Calculated properties

Q: What does PBEsol give for FeNi2 (space group I4/mmm)?
A: The ħω_p,c is 5.375 eV, the (ρλ)_avg over directions is 6.765 10⁻¹⁶ Ω m², the ab-plane ρ × λ is 5.680 10⁻¹⁶ Ω m² and the ρλ along the c-axis is 10.95 10⁻¹⁶ Ω m².

Q: What does RPBE give for MgZnSiGeO6 (space group R3)?
A: The theoretical E<sub>g</sub>^dir is 3.600 eV.

Task: estimate the PBE result for Ni2GaBi (space group Pmn21) (+0.8% biaxial strain in the (001) plane).
Answer: average DOS within approximately ±0.2 eV of the Fermi level 0.593 states/eV per atom, E(ε) − E(0) 0.585 meV atom⁻¹ and mean in-plane stress σ<sub>∥</sub> (positive = tensile) 0.837 GPa

Q: What does HSE06 give for CaTi<sub>2</sub>O<sub>5</sub> (calcium titanium oxide) (space group Cmcm)?
A: The theoretical E<sub>g</sub>^dir is 4.666 eV.

Q: What does spline MEAM (force field) give for bcc Ta (ε<sub>biax</sub> = +3% in the (110) plane)?
A: The volume per atom is 18.9 Å³/atom.
In the lab, unstrained Ta (Im-3m) shows a volume of 18.01 Å³/atom (diffraction).

Task: estimate the r2SCAN0 result for In3PAsSb (space group P3m1).
Answer: theoretical E<sub>g</sub>^dir 0.820 eV

Q: What does SevenNet-l3i5 (machine-learned potential) give for intermetallic SrAuBi (space group P6<sub>3</sub>/mmc) (ε<sub>biax</sub> = +0.5% in the (10-10) plane) (remark: without LO-TO splitting)?
A: The highest Γ-point phonon frequency is 90 1/cm.

Q: What does LDA give for an isolated sheet of HfTaS2Te2 (+1% biaxial strain in its plane)?
A: The average DOS within approximately ±0.2 eV of the Fermi level is 0.523 states/eV per atom, the E(ε) − E(0) is 1.496 meV atom⁻¹ and the mean in-plane stress (σ<sub>xx</sub> + σ<sub>yy</sub>)/2 (negative in compression) is 0.781 N/m.

Q: What does WC give for ordered AlP<sub>0.375</sub>As<sub>0.625</sub> (space group Cm) (ordered, space group Cm, 46% unlike pairs)?
A: The hole effective mass (harmonic mean over directions) is 0.260 mₑ.

Q: What does PBEsol give for CaLiBi (space group P4/nmm)?
A: The heat of formation is -0.83 eV per atom.

Task: estimate the r2SCAN+D3(BJ) result for rorisite (CaFCl) (space group P4/nmm).
Answer: volume per atom 16.8 Å³/atom
As measured, CaFCl (P4/nmm) has a volume of 17.23 Å³/atom (diffraction).

Task: estimate the MACE-MPA-0+D3(BJ) (machine-learned potential) result for LaYAl<sub>2</sub>O<sub>6</sub> (lanthanum yttrium aluminum oxide) (space group R32) (-1.6% strain applied along the [0001] axis).
Answer: E(ε) − E(0) 3.036 meV atom⁻¹ and σ<sub>uniaxial</sub> (tensile > 0) -5.812 GPa

Q: What does PBEsol give for LiHP<sub>2</sub>O<sub>6</sub> (space group R32)?
A: The volume per atom is 6.7 Å³/atom.

Task: estimate the PBEsol result for Hf<sub>3</sub>Si<sub>3</sub>N<sub>8</sub> (space group P-6).
Answer: G<sub>VRH</sub> 39.60 GPa, polycrystalline Young's modulus (Hill) 109.7 GPa, c<sub>11</sub> 213.2 GPa, c<sub>12</sub> 154.1 GPa and c<sub>13</sub> 95.72 GPa

Q: What does LDA give for NbWS<sub>4</sub> (niobium tungsten sulfide) (space group P-6m2)?
A: The heat of formation is -1.22 eV per atom.

Q: What does LDA give for ordered Sn<sub>0.125</sub>Si<sub>0.875</sub>C (space group Cm)?
A: The volume per atom is 10.7 Å³/atom.

Task: estimate the HSE06@PBE result for Zn2SSe (space group P3m1) (-2.4% biaxial strain in the (0001) plane).
Answer: theoretical energy band gap 2.53 eV

Q: What does LDA give for HfSn<sub>2</sub>SiO<sub>8</sub> (space group Cmm2)?
A: The hole effective mass (harmonic mean over directions) is 1.658 mₑ.

Q: What does PBEsol give for Ru3Ir (space group Pmm2) (+0.75% biaxial strain in the (010) plane)?
A: The volume per atom is 13.6 Å³/atom.

Task: estimate the PBEsol result for hexagonal Na<sub>3</sub>Sb (+1.6% biaxial (0001) strain at constant perpendicular cell length).
Answer: lowest optical phonon frequency at Γ (imaginary shown as negative) 42.16 1/cm

Task: estimate the WC result for ordered AlSb<sub>0.25</sub>As<sub>0.75</sub> (space group P-43m).
Answer: theoretical E<sub>g</sub>^dir 0.660 eV

Task: estimate the LDA result for ordered Ge<sub>0.5</sub>Sn<sub>0.5</sub>Se<sub>0.25</sub>Te<sub>0.75</sub> (space group P4/mmm).
Answer: volume per atom 26.9 Å³/atom

Task: estimate the PBEsol result for YScN<sub>2</sub> (yttrium scandium nitride) (space group C2/m) (ε<sub>biax</sub> = +2% in the (001) plane).
Answer: a 11.17 Å, b 3.371 Å, c-axis lattice parameter 5.692 Å, crystal density 5.101 g/cm3, mean nearest-neighbor separation 2.278 Å and shortest N nearest-neighbour distance 2.235 Å

Q: What does r2SCAN give for cubic SbK<sub>3</sub> (remark: without LO-TO splitting)?
A: The highest Γ-point phonon frequency is 118 1/cm.